Simulation summary

- monoclinic Sn3O4 (P21/c), uniaxial strain ε = +1% along [001]: r2SCAN+rVV10 (remark: without LO-TO splitting) maximum zone-center phonon frequency (no LO-TO splitting) 718 1/cm; vs expt.: Sn3O4 (monoclinic, P21/c): highest zone-centre phonon 700 cm⁻¹ (film, 295 K, Raman)
- cubic AgAuYSc (F-43m): DFT (r2SCAN) (remark: without LO-TO splitting) maximum zone-center phonon frequency (no LO-TO splitting) 185 1/cm
- tetragonal NiRu2Mo (P4/mmm): HSE03 (remark: without LO-TO splitting) maximum zone-center phonon frequency (no LO-TO splitting) 238 1/cm
- cubic ZnNaLi2F6 (Fm-3m): hybrid DFT (HSE06) (remark: without LO-TO splitting) maximum zone-center phonon frequency (no LO-TO splitting) 518 1/cm
- monoclinic Li5HBr3F (Cm): DFT (PBEsol) (remark: without LO-TO splitting) maximum zone-center phonon frequency (no LO-TO splitting) 982 1/cm
- orthorhombic SnLi2O3 (Cmmm), uniaxial strain ε = +1.2% along [100]: PET-OMat-S (machine-learned potential) (remark: without LO-TO splitting) maximum zone-center phonon frequency (no LO-TO splitting) 596 1/cm
- tetragonal Hg2NiRh (P4/mmm), constrained to the RhNiZn2 lattice: DFT (PBEsol) (remark: without LO-TO splitting) maximum zone-center phonon frequency (no LO-TO splitting) 333 1/cm
- Rh2ZnIn (P4/mmm): hybrid DFT (HSE06) (remark: without LO-TO splitting) maximum zone-center phonon frequency (no LO-TO splitting) 212 1/cm
- CsLuTeSe (R3m): PET-MAD-S 1.6 (machine-learned potential) (remark: without LO-TO splitting) maximum zone-center phonon frequency (no LO-TO splitting) 172 1/cm
- MgBr2 (R-3m): optPBE-vdW (remark: without LO-TO splitting) maximum zone-center phonon frequency (no LO-TO splitting) 291 1/cm
- CaZrO3 (R-3): DFT (r2SCAN) (remark: without LO-TO splitting) maximum zone-center phonon frequency (no LO-TO splitting) 654 1/cm
- cubic BiK3Te4 (I-43m): DFT (PBEsol) (remark: without LO-TO splitting) maximum zone-center phonon frequency (no LO-TO splitting) 144 1/cm
- monoclinic ZnHg2Cd2Se5 (Cm): SG4 (remark: without LO-TO splitting) maximum zone-center phonon frequency (no LO-TO splitting) 210 1/cm
- rhombohedral CrZnF6 (R-3): GAM (remark: without LO-TO splitting) maximum zone-center phonon frequency (no LO-TO splitting) 590 1/cm
- InMnGaF6 (P312): PBEsol0 (remark: without LO-TO splitting) maximum zone-center phonon frequency (no LO-TO splitting) 522 1/cm
- monoclinic Sn2SrBa3S8 (C2): DFT (PBEsol) (remark: without LO-TO splitting) maximum zone-center phonon frequency (no LO-TO splitting) 345 1/cm
- triclinic LaTeO3F (P-1), uniaxial strain ε = +1% along [100]: DFT (PBEsol) (remark: without LO-TO splitting) maximum zone-center phonon frequency (no LO-TO splitting) 761 1/cm
- monoclinic MgCa2N2 (C2/m), +1% (001) biaxial strain, out-of-plane dimension fixed: DFT (r2SCAN) (remark: without LO-TO splitting) maximum zone-center phonon frequency (no LO-TO splitting) 564 1/cm
- CsIO3 (Pmn21): hybrid DFT (HSE06) (remark: without LO-TO splitting) maximum zone-center phonon frequency (no LO-TO splitting) 831 1/cm
- orthorhombic Rh3TiSc2 (Cmmm): DFT (PBEsol) (remark: without LO-TO splitting) maximum zone-center phonon frequency (no LO-TO splitting) 262 1/cm
- rhombohedral KPF6 (R-3): DFT (PBEsol) (remark: without LO-TO splitting) maximum zone-center phonon frequency (no LO-TO splitting) 794 1/cm
- Cd6S2Te3Se (P1): DFT (r2SCAN) (remark: without LO-TO splitting) maximum zone-center phonon frequency (no LO-TO splitting) 264 1/cm
- hexagonal SiSn (P63mc), +2% biaxial strain parallel to (0001): DFT (r2SCAN) (remark: without LO-TO splitting) maximum zone-center phonon frequency (no LO-TO splitting) 347 1/cm
- orthorhombic Pt2Ta (Immm), at 12 GPa: MACE-MPA-0 (machine-learned potential) (remark: without LO-TO splitting) maximum zone-center phonon frequency (no LO-TO splitting) 176 1/cm